DFT results

Calculations on ScFeCo intermetallic (space group No. 74) with r²SCAN yield a maximum local magnetic moment of 2.65 Bohr magnetons, a net magnetization of 0.84 T, a magnitude of the spin polarization at the Fermi level of 32 % and an energy gain of the FM state over the most stable alternative spin configuration of 110 meV per magnetic atom. Calculations on La4AsP2 (space group No. 122) with HSE yield a theoretical band gap of 0.00 eV. With r²SCAN, we obtain for FePd2Be3 intermetallic (space group No. 123) an elastic shear modulus of 76 GPa and a modulus of elasticity in tension of 197 GPa. With HSEsol, we obtain for the lithium scandium selenide LiScSe2 (space group No. 164) a theoretical direct band gap of 2.90 eV and a mass density of 4.36 g/cc. Calculations on Ba2ZnBi2 (space group Ibam) with r2SCAN+rVV10 yield an elastic shear modulus of 18 GPa and a modulus of elasticity in tension of 45 GPa. With r²SCAN, we obtain for La2FeIrO6 (space group P21/c) a theoretical direct band gap of 0.94 eV. Calculations on Ce3Pt2Sn3 (space group Cmcm) with GGA-PBEsol yield a f → unoccupied band transition energy within Hubbard-I of 1.8 eV. Calculations on SiPO3N (space group R3) with r²SCAN yield a magnetic moment of 0.00 Bohr magnetons per atom. Calculations on the rubidium chromium chloride RbCrCl3 (space group No. 221) with GGA-PBE yield a ΔE_f of -1.42 eV per atom. Calculations on the thorium protactinium oxide Th3PaO8 (space group No. 166) with r²SCAN yield a magnetic moment of 0.08 Bohr magnetons per atom. With r²SCAN, we obtain for GdAg6Zn (space group Fm-3m) a V/N of 18.6 A^3/atom. Calculations on Li2Mn2O3 (space group I4/mmm) with r²SCAN yield a maximum spin polarization of the current over all directions of 0.0 %, a maximum altermagnetic spin splitting of 0.00 eV, a mean altermagnetic spin-splitting energy ⟨ΔE⟩ of 0.000 eV and an energy by which the lowest altermagnetic ordering is favored over its best non-AM competitor of -55.0 meV per magnetic atom. Calculations on the iron oxide Fe4O5 (space group No. 63) with PBE+U yield a V/N of 10.4 A^3/atom. In the lab, Fe4O5 (Cmcm) shows a volume of 9.94 Å³/atom (diffraction). With HSEsol, we obtain for LiTlSe2 (space group P-3m1) a theoretical band gap of 0.81 eV. With GGA-PBEsol, we obtain for the lutetium iron silicide LuFe4Si2 (space group No. 136) a mass density of 8.58 g/cc and a N(E_F) of 0.68 per eV per atom. Calculations on V3(BO3)2 (space group Pnnm) with r²SCAN yield a mass density of 4.16 g/cc, an energy relative to competing phases of 92 meV per atom and a cohesive energy per atom of 6.35 eV per atom. With r²SCAN, we obtain for the vanadium tungsten nitride VWN2 (space group No. 194) a maximum local magnetic moment of 1.55 Bohr magnetons, a net magnetization of 0.00 T, a magnitude of the spin polarization at the Fermi level of 0.0 % and an energy gain of the FM state over the most stable alternative spin configuration of -194 meV per magnetic atom. Calculations on LuCoBeSi (space group Cmc21) with r²SCAN yield a mass density of 7.84 g/cc, an energy relative to competing phases of 113 meV per atom, a cohesive energy per atom of 4.85 eV per atom and a N(E_F) of 0.69 per eV per atom. Calculations on the ruthenium osmium vanadium oxide RuOsVO6 (space group No. 102) with r²SCAN yield a bulk modulus B_0 of 266 GPa. With r2SCAN+rVV10, we obtain for CsSb4O6I (space group No. 191) an elastic shear modulus of 17 GPa and a modulus of elasticity in tension of 43 GPa. With r2SCAN+U, we obtain for the strontium cobalt manganese oxide Sr2CoMnO6 (space group No. 225) a maximum local magnetic moment of 2.77 Bohr magnetons, a net magnetization of 0.73 T, a magnitude of the spin polarization at the Fermi level of 34 % and an energy gain of the FM state over the most stable alternative spin configuration of 24 meV per magnetic atom. With HSE, we obtain for the lanthanum nickel bromide La6NiBr10 (space group No. 2) a theoretical direct band gap of 0.41 eV. Calculations on the lead uranium bromide PbUBr (space group No. 129) with r2SCAN+rVV10 yield a magnetic moment of 0.00 Bohr magnetons per atom. Calculations on Eu2SiS4 (europium thiosilicate) (space group No. 11) with r²SCAN (remark: the magnetic order is undecided) yield a maximum local magnetic moment of 6.86 Bohr magnetons, a net magnetization of 0.96 T and an energy gain of the FM state over the most stable alternative spin configuration of 0.0 meV per magnetic atom.